Formula, Symmetry, Case, Functional, Theoretical lowest direct bandgap [eV], measured
Sc2PbSnO6, R3, -, DD-r²SCANH, 4.277, -
GaS, "R3̄m, no. 166", -, revPBE0, 3.366, "GaS (3-layer polytype, R-3m): band gap = 2.55 eV (film, room-temperature photoluminescence)"
AgSnGaF₆, "P312, no. 149", -2% equibiaxial strain in (112̄0), HSE03, 4.178, -
CsInW₂O₈, "P3̄m1, no. 164", -, BLYP, 4.349, -
Ba₄Se₂BrCl₃, "Cm, no. 8", -, GW (G0W0 from r²SCAN), 5.028, -
AgCd₂AlTe₄, "I4̄2m, no. 121", "(001) biaxial strain, ε∥ = +3%, ε⊥ = 0", DD-RSH-CAM, 1.731, -
KRb₂P, "Fm3̄m, no. 225", -, optPBE-vdW, 0.752, -
CuAl₃As₂Se₂, "P4̄m2, no. 115", using the CuAl₃As₂Te₂ cell parameters, DFT (r2SCAN), 0.771, -
GaAlN2, P-4m2, at 10 GPa, hybrid DFT (HSE06), 4.420, -
CaHgC₄N₄S₄, "I4̄, no. 82", -, DD-RSH-CAM, 4.891, -
antifluorite Li2Te, Fm-3m, -, v2-sregTM, 3.572, -
Na₂PdS₂, "Immm, no. 71", -, rMGGAC, 1.786, -
zinc-blende ZnS, "F4̄3m, no. 216", -, BLYP+D3(BJ), 2.142, "band gap = 3.68 eV (cubic, 298 K)"
cubic antiperovskite Sr₃GeO, "Pm3̄m, no. 221", -, HISS+SOC, 0.373, -
Rb2TeBr4I2, C2/m, -, optB88-vdW, 1.790, -
Ba₂Nb₂O₇, "C2/m, no. 12", at p = 8 GPa, hybrid DFT (HSE06), 5.072, -